Calculated properties

With HSE06, we obtain for an atomically thin sheet of TiMo3S6Se2 (ε_biax = +1% in plane) (remark: doubtful: the step to a band edge, which was taken from another method's bands, may not hold here) an ionization energy of 6.17 eV.
With PBEsol, we obtain for rutile-type IrO2 a volume of 10.6 Å³/atom. Measurements on it find a volume of 10.68 Å³/atom (diffraction).
With PET-OMat-S (machine-learned potential), we obtain for ordered PbGe0.5Si0.5 [C2/m, no. 12] (remark: without LO-TO splitting) a top optical phonon of 479 cm-1.
Calculations on Cu [Fm-3m] with PBEsol (remark: doubtful) yield an elastic constant C11 of 204.3 GPa, a Poisson's ratio (Hill average) of 0.341 and a longitudinal speed of sound in a polycrystal of 5.110 km/s. As measured, it has a C11 of 168.3 GPa (fcc), a Poisson's ratio of 0.35 (annealed) and a longitudinal speed of sound of 4.76 km/s (polycrystal, 295 K).
With rev-vdW-DF2, we obtain for SnSi5Ge6 [Cm, no. 8] (uniaxial strain ε = +1% along [010]) a mean electron mass of 0.28 m_e.
Calculations on ordered CsSn0.5Ge0.5I3 [P4/mmm, no. 123] with PET-MAD-S 1.6 (machine-learned potential) yield an energy of formation of -1.13 eV/atom.
Calculations on orthorhombic Ni3Sn2 (biaxial ε_∥ = +1%, (001) plane) with PET-MAD-S 1.6 (machine-learned potential) yield an energy relative to the unstrained cell of 2.196 meV/atom and a mean in-plane stress, positive in tension of 2.316 GPa.
Calculations on the strontium zirconium ruthenium oxide Sr2ZrRuO6 [C2/m, no. 12] with PBE yield a volume of 13.3 Å³/atom.
Calculations on Mn2Fe3PdNi4 [P4mm] with SevenNet-0 (machine-learned potential) yield a bulk modulus of 134 GPa.
With revPBE, we obtain for MnFe2 intermetallic [Cmmm, no. 65] (biaxial ε_∥ = +0.5%, (001) plane) a density of states within about 0.2 eV of the Fermi level of 1.077 states/eV per atom, a spin polarisation near the Fermi level of 52.97 % and a largest spin moment on one atom of 2.337 μB.
With PET-OMat-S (machine-learned potential), we obtain for TiCoNiAl [P4mm] a lowest optical phonon at the zone centre (negative if imaginary) of 157.3 cm⁻¹.
With GFN1-xTB (tight binding), we obtain for zinc-blende AlP [F-43m, no. 216] (biaxial ε_∥ = -1.2%, (110) plane) an energy relative to the unstrained cell of 2.746 meV/atom and a mean in-plane stress, positive in tension of -1.742 GPa.